{"compound": "hexagonal indium monophosphide", "space_group": "P63/mmc", "method": "DFT-PBE", "volume [Å³ per atom]": 22, "expt.": "InP (F-43m): volume = 25.27 Å³/atom (diffraction)"}
{"compound": "rhombohedral Al2YLaO6", "space_group": "R32", "method": "DFT-PBE", "volume [Å³ per atom]": 11}
{"compound": "trigonal Al2NP", "space_group": "P3m1", "system": "at 5 GPa", "method": "PET-OMat-S (machine-learned potential)", "volume [Å³ per atom]": 15}
{"compound": "SnSi2O6", "space_group": "C222", "method": "BLYP", "volume [Å³ per atom]": 17}
{"compound": "tetragonal TaHfSi2", "space_group": "P4/mmm", "method": "PET-OMat-S (machine-learned potential)", "volume [Å³ per atom]": 18}
{"compound": "LaGa2", "space_group": "P6/mmm", "method": "revPBE", "volume [Å³ per atom]": 25, "expt.": "volume = 23.79 Å³/atom (diffraction)"}
{"compound": "monoclinic AlGaIn4N6", "space_group": "Cm", "system": "-2.4% uniaxial strain along [100]", "method": "DFT-r2SCAN", "volume [Å³ per atom]": 14}
{"compound": "monoclinic ordered Sn0.25Si0.75", "space_group": "C2", "method": "MACE-MPA-0 (machine-learned potential)", "volume [Å³ per atom]": 22}
{"compound": "trigonal GaBP2", "space_group": "P3m1", "method": "DFT-r2SCAN", "volume [Å³ per atom]": 16}
{"compound": "trigonal ordered Si0.5Sn0.5", "space_group": "P-3m1", "method": "DFT-PBE", "volume [Å³ per atom]": 28}
{"compound": "tetragonal ZnCd2Te3", "space_group": "I-4m2", "system": "at 4 GPa", "method": "DFT-PBEsol", "volume [Å³ per atom]": 30}
{"compound": "hexagonal AlBN2", "space_group": "P-6m2", "system": "at 2 GPa", "method": "PET-MAD-S 1.6+D3(BJ) (machine-learned potential)", "volume [Å³ per atom]": 12}
{"compound": "2H-stannic sulfide", "space_group": "P-3m1", "system": "+2% biaxial strain in the (0001) plane", "method": "PBE+D3(BJ)", "volume [Å³ per atom]": 23}
{"compound": "rhombohedral antimony tritelluride", "space_group": "R-3m", "method": "PBE+D3(BJ)", "volume [Å³ per atom]": 31, "expt.": "volume = 31.97 Å³/atom (302 K, diffraction)"}
{"compound": "InB5N6", "space_group": "Amm2", "method": "GFN1-xTB (tight binding)", "remark": "doubtful: it relaxed to a cell whose proportions differ from the given one's by over 8%", "volume [Å³ per atom]": 14}
{"compound": "hexagonal titanium(II) oxide", "space_group": "P63/mmc", "method": "SevenNet-l3i5 (machine-learned potential)", "volume [Å³ per atom]": 10, "expt.": "TiO (Fm-3m): volume = 9.89 Å³/atom (diffraction)"}